[PBE+D3(BJ)] Ga5AlN6 [P31m], neutral N vacancy (site 1 of 3), 36-atom cell (remark: doubtful: the moment doesn't fit the electron count, so bands are partly filled on this k-mesh): M_tot per cell = 0.555 μB, largest on-site spin moment = 0.045 μB
[HSE06] S₃Se₄TeZr₄, isolated sheet (remark: doubtful): electron affinity (EA) = 5.00 eV
[MACE-MPA-0 (machine-learned potential)] CMn₇NV [P4/mmm, #123]: bulk modulus B = 135 GPa
[MACE-MPA-0+D3(BJ) (machine-learned potential)] BiSbTe₃ [R3m, #160]: average volume per atom = 32.7 Å³ per atom
[r²SCAN] β-Cu₂O₇P₂, (110) face, 15.6 Å film: magnetic moment = 0.18 μ_B/atom
[PET-OMat-S (machine-learned potential)] rutile O₂V [P4₂/mnm, #136], (100) face, 11.3 Å film: surface energy σ = 1.02 J/m^2
[r²SCAN+D4] Cd₂S₃Zn [C2, #5], (100) face, 12.0 Å film: ionization potential = 6.29 eV
[AM05] NiW [P4/mmm, #123], (110) face, 7.5 Å film: work function φ = 3.97 eV
[PET-OMat-S (machine-learned potential)] HfS₂Se₂Ti [Pm, #6], isolated sheet, 1 layer (remark: doubtful: it includes the strain energy of another functional's geometry): formation energy from the elements = -1.32 eV per atom
[SevenNet-0 (machine-learned potential)] rhombohedral perovskite AlBiO₃: average volume per atom = 11.3 Å³ per atom
[r²SCAN] SSeTe₄Y₄ [Imm2, #44], neutral selenium-on-tellurium antisite (Se_Te) (5-fold site), 30-atom cell: mean radial displacement of the defect's first coordination shell (positive outward) = -0.107 Å, maximum displacement of a host atom from its unrelaxed position = 0.429 Å
[PBE+D3(BJ)] AuI [P4₂/ncm, #138], tellurium replacing iodine (Te_I), under +3% of biaxial strain in the (001) plane, 25% Te (remark: doubtful: the moment doesn't fit the electron count, so bands are partly filled on this k-mesh): computed largest eigenvalue gap in the neighborhood of the Fermi level = 0.900 eV, computed energy gap between occupied and unoccupied states = 0.000 eV
[r²SCAN] Sr3Hf2TaO9 [P4/mmm], N substituting for O (site 2 of 4), 1 in 18: ΔE_sub = 2.20 eV
[HSE06@PBE] Y2TaNbO8 [C2]: computed energy band gap = 5.69 eV
[PBE] rhombohedral KNbO₃ [R3m, #160]: average volume per atom = 13.4 Å³ per atom; vs experiment: KNbO3 (P4mm): volume = 12.98 Å³/atom (diffraction)
[PBE] ordered Sn₀.₂₅Si₀.₂₅Ge₀.₅ [R3m, #160], (112̄0) face, 4.2 Å film, hydrogen-capped: film thickness t between the outermost non-hydrogen atom centers = 2.172 Å, minimum pair distance r_min (H atoms omitted) = 2.412 Å
[r²SCAN] Ag2AlGaAs2I2 [C2], (100) surface, 12.3 Å film: electron affinity (EA) = 4.03 eV
[r²SCAN+rVV10] C₆Ta₄TiW [C2/m, #12], (010) face, 14.1 Å film (remark: doubtful: it includes the strain energy of another functional's geometry): surface energy σ = 3.78 J/m^2
[r²SCAN] BaO₆SrTi₂ [P4/mmm, #123]: formation energy from the elements = -3.43 eV per atom
[MS2] germanane (GeH) [P3̄m1, #164], isolated sheet, 1 layer: me* = 0.08 m₀
[PBEsol] Cu₂F₅Li [Cmcm, #63]: average volume per atom = 12.0 Å³ per atom
[MACE-MPA-0+D3(BJ) (machine-learned potential)] Br₂Cr [C2/m, #12], isolated sheet, 1 layer (remark: not the ground state): cleavage energy = 0.27 J/m^2
[r²SCAN] Ag₂S₄SiZn [Pc, #7]: average volume per atom = 20.8 Å³ per atom
[PBE] half-Heusler MnPtSb, (110) face, 11.0 Å film: work function φ = 4.55 eV
[LDA] AlGaNP [R3m, #160], (112̄0) face, 6.9 Å film: computed energy band gap = 0.63 eV
[RPBE] tetragonal O₂Zr: computed largest eigenvalue gap in the neighborhood of the Fermi level = 4.020 eV, computed energy gap between occupied and unoccupied states = 4.020 eV; vs experiment: band gap = 5.8 eV (tetragonal)
[HSEsol] Cd₃MgO₆Zn₂ [P3m1, #156]: computed largest eigenvalue gap in the neighborhood of the Fermi level = 1.347 eV, computed energy gap between occupied and unoccupied states = 1.347 eV
[LAK] Se₈Sn₃Ti [C2/m, #12], antimony replacing selenium (Sb_Se) (site 3 of 4), 12.5% Sb: electronic density of states near the Fermi level (within about 0.4 eV) = 0.224 states/eV per atom
[PBE] FeB-type SiTi [Pnma, #62], (100) face, 6.5 Å film (remark: doubtful: it includes the strain energy of another functional's geometry): surface energy σ = 2.46 J/m^2
[PBE] MnP-type TeZr: electronic density of states near the Fermi level (within about 0.2 eV) = 0.393 states/eV per atom
[PBE] rock-salt NTi [Fm3̄m, #225]: electronic density of states near the Fermi level (within about 0.4 eV) = 0.381 states/eV per atom
[LDA] low quartz (O₂Si): formation energy from the elements = -3.13 eV per atom; vs experiment: formation enthalpy = -910.7 kJ/mol (low quartz (α), 298 K)